Within DFT (r2SCAN), M'-YTaO₄ is found to have a shear modulus of 76.4 GPa, a Young's modulus of 197 GPa, a Poisson ratio of 0.29, a density of 7.53 g/cm³, a hydrostatic bulk modulus of 150 GPa and a universal anisotropy index of 0.36. In experiments on YTaO4 (M' monoclinic, P2/c), the density is 7.55 g/cm³ (lightly doped phosphor). In experiments on YTaO4 (P2/c), the Young's modulus is 182 GPa (film, nanoindentation).